DFT results

Calculations on beta-Ga2Se3 in Cc, #9 (-1.5% biaxial strain in the (100) plane) with PBE yield an average volume per atom of 25.5 Å3/atom. In the lab, unstrained Ga2Se3 (Cc) shows a volume of 24.56 Å³/atom (diffraction).
With HSE06@PBE, we obtain for 2H-WSSe (+2% biaxial strain in the (0001) plane) a computed min. direct gap of 1.946 eV. When WSSe (alloy, P63/mmc) is measured, the optical gap is 1.77 eV (1 layer, micro-photoluminescence peak).
With PBEsol, we obtain for CuGaW2O8 in P2, #3 a unit cell dimension a of 4.598 Å, a unit-cell parameter b of 5.635 Å, a lattice parameter c of 4.923 Å, a volumetric mass density of 8.188 g/cc, an average nearest-neighbour interatomic distance of 1.883 Å and a β (conventional cell) of 90.68 deg.
With MACE-MPA-0 (machine-learned potential), we obtain for Ru4GeSi3 in R3, #146 a formation enthalpy of -0.56 eV per atom.
Calculations on Na2GeO3 in Cmc2_1, #36 (-1.5% biaxial strain in the (001) plane) with r²SCAN yield a unit cell dimension a of 10.69 Å, a unit-cell parameter b of 6.115 Å, a lattice parameter c of 4.953 Å, a volumetric mass density of 3.418 g/cc, an average nearest-neighbour interatomic distance of 1.908 Å and a minimum first-shell distance around Ge of 1.719 Å. In experiments on Na2GeO3 (Cmc21), a = 10.85, b = 6.21, c = 4.91 Å (diffraction, on the paper's own axes). In experiments on unstrained Na2GeO3 (orthorhombic, Cmc21), the density is 3.31 g/cm³.
With r²SCAN+SOC, we obtain for ThB2C in R-3m, #166 a formation enthalpy of -0.62 eV per atom.
With PBEsol, we obtain for CuAl3 in R-3m, #166 a volumetric mass density of 4.051 g/cc, an average nearest-neighbour interatomic distance of 2.632 Å, a unit cell dimension a of 2.807 Å, a lattice parameter c of 26.05 Å and a mean Cu-site bond distance (CN = 6) of 2.573 Å.
With GLLB-SC, we obtain for wurtzite AlSb in P6_3mc, #186 a computed min. direct gap of 1.823 eV. As measured, AlSb (cubic) has a smallest direct gap of 2.3 eV (4.2 K, at the Γ point).
With r²SCAN, we obtain for Mg2CdZn3O6 in P3m1, #156 a computed VBM–CBM gap of 1.76 eV.
With PBE, we obtain for Zr10NiSnSb4 in I422, #97 a unit cell dimension a of 11.18 Å and a lattice parameter c of 5.540 Å.
Calculations on Ga3Al2Sb5 in R3m, #160 (-1.5% uniaxial strain along [11-20]) with PBE yield an average lateral strain of 0.342 %.
With LDA, we obtain for ScPb2NbO6 in Pmm2, #25 (remark: doubtful: it includes the strain energy of another functional's geometry) a formation enthalpy of -2.62 eV per atom.
With PBEsol, we obtain for La3Ti2AlO9 in P-3m1, #164 (+4.5% shear strain between [0001] and [11-20]) a computed VBM–CBM gap of 0.00 eV.
Calculations on Si7C9 in Pmm2 (at 2 GPa) with r²SCAN+rVV10 yield an average volume per atom of 12.7 Å3/atom.
With HSE06, we obtain for YH3 in Pm-3m a computed min. direct gap of 4.026 eV. When YH3 (hexagonal, P-3c1) is measured, the optical gap is 2.63 eV.
Calculations on Fe4Co3Pt in Cmmm with PBEsol yield a magnetic moment of 2.14 μB per atom.